At the DFT (PBE) level, VAlO<sub>3</sub> (space group R3c) (AFM, alternating (0001) planes) shows a volume of 9.5 Å³/atom.
Measurements on unstrained MgGeO3 (Pbca) find a static permittivity of 6.8 (polycrystal, microwave dielectric measurement). According to DFT-LDA, magnesium metagermanate (MgGeO<sub>3</sub>) (space group R-3) (using the MgSiO<sub>3</sub> cell parameters) has a static dielectric constant of 8.4.